MgP₂ (magnesium phosphide) [I4₁22, No. 98]
functional: r²SCAN
ΔEf: -0.47 eV atom⁻¹

CdHgTe₂ (cadmium mercury telluride) [P3m1, No. 156], 3 + 3 superlattice
functional: GGA-PBEsol
mean atomic volume: 34.5 A^3/atom

Ba2Ag2BiSb [P-6m2], 1 + 1 superlattice
functional: PBE0
remark: doubtful: the k-mesh, or the interpolation on it, may be too coarse
computed bandgap energy: 1.15 eV

KInS2 [C2]
functional: GGA-PBEsol
mean atomic volume: 34.0 A^3/atom
observed: KInS2 (C2/c): volume = 27.91 Å³/atom (diffraction)